ordered Sn0.5Ge0.5Se0.25Te0.75 (#6)
functional: LDA
remark: doubtful: the gap is so narrow that the bands may be inverted
hole mass (harmonic mean over directions): 0.320 m_e

Al2 Br1 Cl2 P1 (#10)
functional: HSEsol
computed smallest direct gap: 2.680 eV

AgCu2In (F-43m), at 6 GPa
functional: LDA
volume: 14.0 Å³/atom

WMo (P4/mmm)
functional: PBEsol
density of states within about 0.2 eV of the Fermi level: 0.547 states/eV per atom

In3 O6 Sc1 (#146)
functional: MACE-MPA-0 (machine-learned potential)
elastic constant C44: 63.55 GPa
Poisson's ratio (Hill average): 0.318
longitudinal speed of sound in a polycrystal: 6.239 km/s
transverse speed of sound in a polycrystal: 3.224 km/s
elastic Debye temperature: 457.9 K

cubic antiperovskite Ca3SnO, +0.75% uniaxial strain along [001]
functional: r²SCAN+rVV10
volume: 22.4 Å³/atom
experiment: unstrained Ca3SnO (Pm-3m): volume 22.59 Å³/atom (diffraction)

lanthanum hexaboride (#221)
functional: LDA
density of states within about 0.2 eV of the Fermi level: 0.135 states/eV per atom

Cu1 I2 O2 Sr2 (#139), -0.8% uniaxial strain along [110]
functional: PBE+D3(BJ)
energy relative to the unstrained cell: 0.522 meV/atom
uniaxial stress, positive in tension: -0.882 GPa

ordered Cd0.875Zn0.125S0.5Te0.5 (#160), +3% uniaxial strain along [0001], other dimensions held
functional: PBEsol
mean distance to the nearest neighbour: 2.616 Å
shortest distance from Zn to its first shell of neighbours: 2.338 Å
longest distance from Zn to its first shell of neighbours: 2.562 Å

SnSi6C7 (I-4m2)
functional: PBE
remark: doubtful
hole mass (harmonic mean over directions): 0.632 m_e

Au3Pd2Cu2Al2 (P3m1)
functional: SevenNet-0 (machine-learned potential)
lowest optical phonon at the zone centre (negative if imaginary): 18.34 cm⁻¹

Mo1 S4 Zr1 (#187)
functional: GFN1-xTB (tight binding)
remark: doubtful: it relaxed to a cell whose proportions differ from the given one's by over 8%
shear modulus (Hill average): 20.36 GPa
Young's modulus (Hill average): 54.16 GPa
elastic constant C11: 128.3 GPa
elastic constant C12: 54.98 GPa
elastic constant C13: 16.87 GPa

rock-salt barium monoselenide, -0.75% biaxial strain in the (001) plane
functional: PBEsol
energy relative to the unstrained cell: 1.369 meV/atom
mean in-plane stress, positive in tension: -0.814 GPa

Ag1 Mo1 (#221)
functional: LDA
remark: without LO-TO splitting
highest zone-center phonon: 180 cm-1

TaCuAl2 (I4/mmm)
functional: PBE
volume: 15.6 Å³/atom

BaGa2ZrO6 (P4/mmm)
functional: PW91
electron effective mass: 0.60 m_e